Simulation summary

Ca₂ZnO₃ (space group Pnma, orthorhombic) / HSE06 hybrid DFT / calculated VBM–CBM gap: 4.7 eV
AsPO₄ (space group Cmcm, orthorhombic) / HSE06 hybrid DFT / calculated VBM–CBM gap: 5.2 eV
MgV₂I₆ (space group C2/m, monoclinic) / PET-OMat-S+D3(BJ) (machine-learned potential) / Hill shear modulus: 12.52 GPa / VRH-averaged elastic modulus E: 31.73 GPa / Poisson's ratio (Hill): 0.267
θ-Al2O3 (space group C2/m) / DFT-LDA / mean atomic volume: 9 A^3/atom; vs lab value: volume 9.37 Å³/atom (diffraction)
SbNO (space group I2₁2₁2₁, orthorhombic) / HSEsol / calculated smallest direct gap: 2.882 eV
MnPt₅ (space group P4/mmm, tetragonal) / HSE06 hybrid DFT (remark: not the ground state) / net magnetization: 0.5 μB/atom
Cu₃In (space group I4/mmm, tetragonal) / optB88-vdW / calculated VBM–CBM gap: 0.0 eV
ordered GaAs₀.₅Sb₀.₅ (space group P3m1, trigonal), +1.2% uniaxial strain along [11-20] / r2SCAN meta-GGA / strain energy per atom: 1.000 meV atom⁻¹ / uniaxial normal stress (compression negative): 1.044 GPa
CuBS2 (space group I-42d), +1.5% uniaxial strain along [001] / DD-RSH-CAM / calculated VBM–CBM gap: 3.2 eV; vs lab value: unstrained CuBS2 (I-42d): band gap 3.61 eV (powder, UV-Vis diffuse reflectance)
Ca₄LaB₃O₁₀ (space group Cm, monoclinic) / HSE06 hybrid DFT / calculated VBM–CBM gap: 6.1 eV
La2NiPd3As4 (space group C222) / PET-OMat-S (machine-learned potential) / mean atomic volume: 19 A^3/atom
Mn5Si (space group Cmmm) / GGA-PBEsol / speed of sound (longitudinal, polycrystalline): 6.969 km/s / polycrystalline transverse sound velocity: 3.405 km/s / Θ_D (elastic): 518.5 K
Au₂AgPdIn₂ (space group P4̄m2, tetragonal) / HSE06 hybrid DFT / lowest optical-branch frequency at the BZ center (negative for an imaginary mode): 62.78 cm^-1
CoNiGe₂Si₂ (space group R3̄m, rhombohedral) / r2SCAN meta-GGA / electronic DOS in a window of about ±0.2 eV centered on the Fermi energy: 0.180 states/eV per atom
BeCdGeS₃O (space group P1, triclinic) / r2SCAN meta-GGA / mean clamped-ion dielectric constant: 5.184 / isotropically averaged refractive index n(λ → ∞): 2.277
AlZn3 (space group R-3m), -3% biaxial strain in the (0001) plane / HSE06 hybrid DFT (remark: doubtful: it relaxed to a cell whose proportions differ from the given one's by over 8%) / lowest optical-branch frequency at the BZ center (negative for an imaginary mode): 106.9 cm^-1